DFT results

Heusler SnNi<sub>2</sub>Li, ε<sub>biax</sub> = +2% in the (110) plane by PET-OMAD-S (machine-learned potential) -> energy relative to the unstrained cell 6.036 meV/atom, mean in-plane stress, positive in tension 3.610 GPa
Bi<sub>4</sub>Se<sub>3</sub>Te<sub>3</sub>, 2D slab, same cell size and shape as Bi<sub>4</sub>S<sub>3</sub>Te<sub>3</sub> by DFT-PBE -> ionization energy 5.6 eV
WTeMoO<sub>9</sub> (P3m1) by DFT-PBE -> formation energy -1.6 eV/atom
BaTiS3 (Pm-3m) by DFT (LDA) -> formation energy -1.8 eV/atom
In2SeS (P-3m1) by HSE06@PBE -> computed smallest direct gap 1.266 eV
PtNbS<sub>2</sub>Se<sub>2</sub> (Imm2) by MACE-MPA-0 (machine-learned potential) -> formation energy -0.6 eV/atom
CuNiHf<sub>2</sub> (Amm2), +1% equibiaxial strain in (001), other strain components zero by DFT-PBEsol (remark: doubtful) -> mean in-plane stress, positive in tension 3.283 GPa
CdSb (Pbca), ε<sub>biax</sub> = -0.75% in the (001) plane by DFT (LDA) -> energy relative to the unstrained cell 1.055 meV/atom, mean in-plane stress, positive in tension -0.719 GPa
Bi2RuAlO6 (P4/mmm) by SCAN (remark: doubtful) -> largest spin moment on one atom 0.000 μB
LaF<sub>3</sub> (Pnma) by DFT-PBE -> volume 15 Å³/atom; vs experimental value: LaF3 (P-3c1): volume 13.69 Å³/atom (diffraction)
Sn<sub>2</sub>InAg (P-6m2), uniaxial [11-20] strain of -2% by DFT-PBEsol -> uniaxial stress, positive in tension -0.331 GPa
Ti2AlN (P63/mmc), -2.4% biaxial strain in the (0001) plane by SevenNet-0 (machine-learned potential) -> volume 13 Å³/atom
TiGe<sub>2</sub>O<sub>6</sub> (C2), same cell size and shape as TiSi<sub>2</sub>O<sub>6</sub> by DFT-HSE06 -> computed band gap 6.0 eV
Sn3HfTi2O9 (P4mm) by DFT-r2SCAN -> computed smallest direct gap 2.198 eV
GaAlV<sub>2</sub>O<sub>6</sub> (R3) by DFT-PBEsol -> net magnetic moment 0.4 μB/atom
Zn<sub>2</sub>MgTe<sub>3</sub> (P3m1) by MACE-MPA-0 (machine-learned potential) -> elastic constant C44 14.21 GPa